Simulation summary

BaPd3Ge (I4mm, #107) was studied in SCAN, where its computed band gap equals 0.0 eV. Within PBEsol+DMFT, YFe2GeP (I4mm) (+2.4% uniaxial strain along [110]) is found to have a computed band gap of 0.0 eV. NaAg2YCl6 (R3) was studied in HSE06 hybrid DFT, where its computed band gap equals 4.3 eV. Ni3In (Pm-3m, #221) was studied in OFR2, where its computed band gap equals 0.0 eV. As measured, Ni3In (P63/mmc) has a band gap of 0 eV (a metal, no gap). Zr5Bi (Cmmm, #65) was studied in HSE06 hybrid DFT, where its computed band gap equals 0.0 eV. Within HSE06+D3(BJ), C2I4O2Pt2 (C2/c, #15) is found to have a computed band gap of 2.6 eV. Within MS0, Ni2HfGe2 (I4/mmm, #139) is found to have a computed band gap of 0.0 eV. ordered Zr0.5Ti2.5S4 (Cmmm, #65) (+3% uniaxial strain along [001]) was studied in optB88-vdW, where its computed band gap equals 0.0 eV. Within rVV10, C14H12O8S4 (P-1) (+1.2% uniaxial strain along [100]) is found to have a computed band gap of 0.8 eV. Within HSE06 hybrid DFT, Zr4AsP3 (Pm-3m) is found to have a computed band gap of 0.0 eV. LaNiO4 (P-1, #2) was studied in optB88-vdW, where its computed band gap equals 0.0 eV. Within HSE06 hybrid DFT, Ta5WMo6 (Immm) is found to have a computed band gap of 0.0 eV. Within DFT-LDA, Co3Ga (Cmcm, #63) (no spin) is found to have a computed band gap of 0.0 eV. In2Ga3Al3Sb8 (P3m1, #156) was studied in r2SCAN meta-GGA, where its computed band gap equals 0.3 eV. SrAgTeBr (P4/nmm, #129) was studied in HSE06 hybrid DFT, where its computed band gap equals 1.9 eV. Within DFT (PBEsol), FePdPt2Ni4 (P-4m2, #115) (at 12 GPa) is found to have a computed band gap of 0.0 eV. NbW3SSe7 (P3m1, #156) (at 1.5 GPa) was studied in HSE06+D3(BJ), where its computed band gap equals 0.0 eV. Within HSE06 hybrid DFT, CoAg3C6N6 (P-31m, #162) is found to have a computed band gap of 4.8 eV. Within MS2, Sc2LiAgSe4 (Ima2, #46) is found to have a computed band gap of 0.9 eV. Within DFT-LDA, Pd3Cu3Ga2 (Pmmm, #47) is found to have a computed band gap of 0.0 eV. Se2S (P1) (-3.6% biaxial strain in the (001) plane, other dimensions held) was studied in HSE06+D3, where its computed band gap equals 2.2 eV. CrGa2As2 (Ibam, #72) was studied in r2SCAN meta-GGA, where its computed band gap equals 0.0 eV. Within HISS, Mn2Ti3AlS8 (R-3m, #166) (remark: doubtful) is found to have a computed band gap of 2.2 eV. Within DFT (PBEsol), ZrSnS2Se2 (Cm, #8) (+1.5% biaxial strain in the (010) plane) is found to have a computed band gap of 0.0 eV. Within DFT (PBEsol), TaTiW2Co8 (P3m1) is found to have a computed band gap of 0.0 eV. NaLiGeTeO6 (R3, #146) was studied in HSE06 hybrid DFT, where its computed band gap equals 5.2 eV. MgSn3S4 (R-3m, #166) was studied in DFT (PBEsol), where its computed band gap equals 0.0 eV. Within SG4, Ag2ZnSnS3Te (Cm, #8) (+3% shear strain between [100] and [010]) is found to have a computed band gap of 0.0 eV. Mn3CdO4 (Pmmm) (on the lattice of Mg3CdO4) was studied in PBEsol+DMFT, where its computed band gap equals 2.1 eV. Within DD-r2SCANH, C7H5Br2NO2 (P-1, #2) is found to have a computed band gap of 5.0 eV. Within HSE12+SOC, Ti2CoSi2 (P4/mbm, #127) is found to have a computed band gap of 0.0 eV. Within MS0, TiMnTe4 (C2/m) is found to have a computed band gap of 0.0 eV.